formula & symmetry & system & functional & V/N [Å3/atom] & experimental value \\
\hline
SbBr2Cl9 & P-1 & - & r2SCAN+rVV10 & 29 & - \\
CoAl₂Se₄ & No. 14 & - & r2SCAN+rVV10 & 23 & - \\
ZrMnSn & No. 62 & - & r2SCAN & 20 & - \\
ordered In₀.₂Al₀.₈As & No. 82 & - & r2SCAN+rVV10 & 24 & - \\
Ca₃RuO₅ & No. 2 & - & r2SCAN & 13 & - \\
RhTe₂ & No. 62 & spin polarisation off & r2SCAN+rVV10 & 24 & RhTe2 (Pa-3): volume 22.27 Å³/atom (diffraction) \\
TaCrRu₂ & No. 225 & - & r2SCAN & 15 & - \\
TbInZrS₅ & No. 62 & spin polarisation off & r2SCAN+rVV10 & 20 & - \\
hexagonal NiSb & - & - & r2SCAN+rVV10 & 17 & volume 17.22 Å³/atom (diffraction) \\
RuSi₂O₆ & No. 15 & - & r2SCAN & 12 & - \\
MnCoIr₂ & No. 123 & - & r2SCAN & 13 & - \\
CuW₂O₆ & No. 14 & - & r2SCAN & 13 & - \\
Cr₂InAs₃ & No. 1 & - & r2SCAN+rVV10 & 20 & - \\
ordered AgGa₀.₅Al₀.₅O₂ & No. 15 & - & r2SCAN & 11 & - \\
ScVO₄ & No. 18 & - & r2SCAN & 13 & ScVO4 (I41/amd): volume 11.79 Å³/atom (296 K, diffraction) \\
Co₃WN₅ & No. 156 & - & r2SCAN & 10 & - \\
GaO & No. 58 & - & r2SCAN & 15 & - \\
PdAs₂S₄ & No. 12 & - & r2SCAN+rVV10 & 24 & - \\
ZnGa₂ZrN₄ & No. 156 & spin polarisation off & r2SCAN & 12 & - \\
NiAs-type MgSe & P63/mmc & - & r2SCAN+rVV10 & 21 & - \\
AgCuPtS₂ & No. 14 & - & r2SCAN+rVV10 & 18 & - \\
CoAu2Te5 & P2/m & - & r2SCAN+rVV10 & 27 & - \\
RbCuCoO2 & Fmmm & - & r2SCAN+U & 18 & - \\
Cr₂ZrO₄ & No. 88 & - & r2SCAN+U & 11 & - \\
Y₂NbO₅ & No. 12 & - & r2SCAN & 14 & - \\
MgHfMn₂ & No. 1 & - & r2SCAN & 18 & - \\
YAu₂InSe₅ & No. 2 & - & r2SCAN+rVV10 & 27 & - \\
Ni3Pd4Cu & R-3m & - & r2SCAN & 13 & - \\
YCuNiS4 & P-1 & - & r2SCAN+rVV10 & 19 & - \\
YRhH6 & R-3m & - & r2SCAN & 8 & - \\
KAg₅Te₃ & No. 136 & - & r2SCAN+rVV10 & 26 & - \\
Mo₇S₈ & No. 2 & - & r2SCAN & 18 & - \\